First-principles data

Calculations on hexagonal SnFe3 with r²SCAN yield a calculated band gap of 0.00 eV.
In the lab, WP (Pnma) shows a volume of 14.39 Å³/atom (diffraction). Calculations on WP (tungsten phosphide) (I4_1md, #109) with GGA-PBEsol yield a volume of 14.3 Å³ per atom.
Calculations on cubic antiperovskite Na3HSe with HSE yield a calculated least direct gap of 4.00 eV.
Calculations on SrMgZn4P4 (strontium magnesium zinc phosphide) (P2/m, #10) with GGA-PBEsol yield a density of 4.46 g/cm³.
With GGA-PBEsol, we obtain for BiLi3BrCl5 (P1, #1) a density of 3.57 g/cm³.
Calculations on Al5AsO9 (P-3, #147) with the Bethe-Salpeter equation (on r2SCAN's bands) yield a total oscillator strength of the first bright exciton of 1.60 per nm³, a height of the lowest singlet exciton above the lowest triplet of 1052.1 meV, a best-polarised oscillator strength of the first bright exciton of 2.4 per nm³, a binding energy of the lowest singlet exciton by the Bethe-Salpeter equation of 1.259 eV, a height of the first bright exciton above the lowest singlet of 0.000 meV and a separation of the lowest singlet from the first that isn't dark of 0.000 meV.
Experiment gives In2ZnS4 (phase not stated) an electronic permittivity of 6 (in the basal plane, 300 K, uniaxial (non-spinel) modification, infrared). With r2SCAN+rVV10 with independent particles and r2SCAN+rVV10's gap, we obtain for rhombohedral In2ZnS4 an electronic permittivity by independent particles of 7.28 and a spread of the onset of absorption between polarisations of 0.58 eV.
With linear response in PBEsol, we obtain for the Sr-Ac-Tl compound SrAcTl2 (Amm2, #38) an electron-phonon coupling λ of 0.81.
With r²SCAN, we obtain for Ba4Pt3Si (barium platinum silicide) (Amm2, #38) a logarithmic mean energy of the phonons that couple in r2SCAN of 6.5 meV, a London penetration depth without defects in r2SCAN of 93 nm, a coherence length without defects in r2SCAN of 370 nm and a product of λ and the phonons' mean square energy of 67 meV².
With r²SCAN, we obtain for LiBe2AlS4 (lithium beryllium aluminum sulfide) (I-4, #82) a density of 2.24 g/cm³ and an energy above competing phases of 43 meV/atom.
Calculations on the Sc-Mg-Os compound Sc2MgOs (P4/mmm, #123) with r²SCAN yield a volume of 20.3 Å³ per atom.
With r2SCAN+rVV10, averaged at 300 K, we obtain for K2BaSnTe4 (potassium barium tin telluride) (I-42m, #121) a mean hole mass of 0.92 mₑ.
With LDA, we obtain for the V-Co-Ga compound V6CoGa4 (P4/mmm, #123) a formation energy of -0.18 eV per atom.
With r²SCAN, we obtain for L11 AgPt (R-3m, #166) a density of 15.70 g/cm³, a cohesive energy of 4.36 eV/atom and a states at Fermi level of 0.39 per eV per atom.
With r²SCAN, we obtain for In3VSe4 (I-43m) a formation energy of -0.54 eV per atom.
Calculations on CsScSn2O6 (C2/m) with r2SCAN+rVV10 yield a change of the mean refractive index with pressure of 2.54 10⁻³ per GPa, a largest stress-optic coefficient of 9.9 per TPa, a largest acousto-optic figure of merit for longitudinal sound of 1.43 10⁻¹⁵ s³/kg and a largest Brillouin figure n⁷p²/ρv of 49.8 10⁻⁹ m² s/kg.